Computed values

TaNbO5 [Pm]
functional: rSCAN
theoretical band gap: 2.3 eV

titanium tin sulfide (TiSnS$_4$) [No. 74], under uniaxial strain of -1% in the [100] direction
functional: PET-OMAD-S (machine-learned potential)
volume: 21 Å³ per atom

beryllium zinc fluoride (Be$_2$ZnF$_6$) [No. 21], +2.4% isotropic strain within the (001) plane
functional: r2SCAN
lattice constant a: 5.120 Å
lattice constant b: 9.585 Å
lattice constant c: 5.508 Å
density: 2.425 g/cm³
mean distance to the nearest neighbour: 1.587 Å
shortest distance from Be to its first shell of neighbours: 1.545 Å

CsLuCl4 [R-3m]
functional: PBEsol
bulk modulus: 29 GPa

Al$_2$AsSb [No. 115]
functional: HSE06
theoretical band gap: 1.4 eV

barium manganese antimonide (BaMnSb$_2$) [No. 139]
functional: PBEsol
volume: 29 Å³ per atom
expt.: volume 31.22 Å³/atom (diffraction)

B1 lead selenide, +2% isotropic strain within the (001) plane
functional: PBE+rVV10L
volume: 31 Å³ per atom
expt.: unstrained PbSe (Fm-3m): volume 28.71 Å³/atom (diffraction)

Pb$_2$MgS$_2$Se [No. 156]
functional: revPBE
volume: 25 Å³ per atom

TaNi2 [I4/mmm], at 10 GPa
functional: WC
volume: 12 Å³ per atom
expt.: TaNi2 (I4/mmm) at ambient pressure: volume 13.11 Å³/atom (diffraction)

titanium disulfide [No. 194], under uniaxial strain of -0.5% in the [0001] direction
functional: rVV10
volume: 20 Å³ per atom
expt.: unstrained TiS2 (C2/m): volume 39.12 Å³/atom (diffraction)

cubic perovskite CaSnO3 [Pm-3m]
functional: SevenNet-l3i5+D3(BJ) (machine-learned potential)
volume: 13 Å³ per atom
expt.: volume 12.28 Å³/atom (diffraction)

hexagonal cadmium telluride [No. 186], under uniaxial strain of +1% in the [1$\bar{1}$00] direction
functional: SevenNet-0 (machine-learned potential)
volume: 37 Å³ per atom
expt.: unstrained CdTe (F-43m): volume 34.01 Å³/atom (diffraction)

MnPt$_5$Ni$_6$ intermetallic [No. 123], +2% isotropic strain within the (001) plane
functional: PBEsol
density of states within about 0.4 eV of the Fermi level: 1.479 states/eV per atom
spin polarisation near the Fermi level: -23.16 %
largest spin moment on one atom: 3.302 μB
energy relative to the unstrained cell: 5.934 meV/atom
mean in-plane stress, positive in tension: 3.418 GPa

karrooite (MgTi2O5) [Cmcm]
functional: r2SCAN
formation energy: -3.3 eV per atom
expt.: formation enthalpy -3.251 eV/atom (298 K, solution calorimetry)

vanadium monoselenide [No. 63]
functional: HSE06
theoretical band gap: 2.3 eV

Fe$_2$Co$_3$Ni intermetallic [No. 8], +1.5% isotropic strain within the (100) plane
functional: PBE
volume: 11 Å³ per atom

zirconium zinc aluminum carbide (Zr$_4$ZnAlC$_2$) [No. 187]
functional: PBEsol
density of states within about 0.2 eV of the Fermi level: 0.650 states/eV per atom

Cu$_2$OSe [No. 115]
functional: MACE-MPA-0 (machine-learned potential)
volume: 15 Å³ per atom

Cd$_7$Se$_2$Te$_5$ [No. 160]
functional: PBE
volume: 34 Å³ per atom

Co$_2$NiCu$_2$ intermetallic [No. 160], -1.5% isotropic strain within the (0001) plane
functional: MACE-MPA-0 (machine-learned potential)
volume: 11 Å³ per atom

PdCoNi$_6$ intermetallic [No. 123]
functional: WC
net magnetic moment: 0.7 μB per atom

NbRuCuAl intermetallic [No. 47], +0.8% isotropic strain within the (001) plane
functional: r2SCAN
volume: 15 Å³ per atom

orthorhombic HgLiO4P [Pnma, no. 62]
functional: SevenNet-0 (machine-learned potential)
volume: 13 Å³ per atom
expt.: HgLiO4P (P-421m): volume 12.14 Å³/atom (293 K, diffraction)

BiFeO3 [R3m]
functional: PBE
formation energy: -1.2 eV per atom